formula  space group  system  method  remark  result  experiment
TeSe2  R-3m  -  r2SCAN+D3(BJ)  -  lattice parameter along the a axis 3.934 angstrom; lattice parameter c 18.74 angstrom; density 5.663 g/cm^3; average distance from each atom to its closest neighbor 2.814 angstrom; minimum first-shell distance around Te 2.814 angstrom; largest Te–ligand distance in the first coordination shell 2.814 angstrom  -
Mg3Si2  P4/mbm, no. 127  -  HISS  -  calculated bandgap energy 0.00 eV  -
Pt3Au5  R-3m  -  hybrid DFT (HSE06)  doubtful  mean density of states in a window of roughly ±0.2 eV centred on E_F 0.335 states/eV per atom  -
WCoCu  Imm2, no. 44  -  DFT (r2SCAN)  -  formation energy from the elements 0.27 eV/atom  -
Gd3CsNa2S6  C2/m, no. 12  -  DFT (PBEsol)  -  net magnetization 1.75 μB per atom  -
TiNbCN  P4/mmm, no. 123  -  BEEF-vdW  -  lowest zone-center optical phonon frequency (negative if imaginary) 224.1 cm^-1  -
CuPbBi  F-43m, no. 216  3 GPa  SG4  -  average volume per atom 23.8 Å3/atom  -
Rb2YbCl4  I4/mmm  -  hybrid DFT (HSE06)  -  calculated bandgap energy 2.56 eV  -
Hf3SiO8  I-42m, no. 121  with the lattice vectors of Hf3GeO8  hybrid DFT (HSE06)  -  calculated minimum direct band gap 6.420 eV  -
SC16 gallium arsenide  -  -  WC  -  average volume per atom 21.4 Å3/atom  GaAs (F-43m): volume 22.59 Å³/atom (diffraction)
W4S3Se5  P3m1, no. 156  biaxially strained by +1.2% in the (0001) plane  PET-OMAD-S+D3(BJ) (machine-learned potential)  without LO-TO splitting  top zone-centre optical mode 413 cm^-1  -
Y2Ir2In  Immm, no. 71  -  r2SCAN+D3(BJ)  -  formation energy from the elements -0.86 eV/atom  -
BeZn2O3  Cmc21  -  TASK  -  calculated bandgap energy 3.58 eV  -
WPt  P-1, no. 2  -  EAM (force field)  doubtful  bulk modulus B 164 GPa  -
anti-Ruddlesden–Popper Ca4As2O  I4/mmm, no. 139  -  hybrid DFT (HSE06)  -  calculated minimum direct band gap 2.209 eV  -
KRb2CuO2  I4/mmm, no. 139  -  hybrid DFT (HSE06)  -  calculated bandgap energy 2.47 eV  -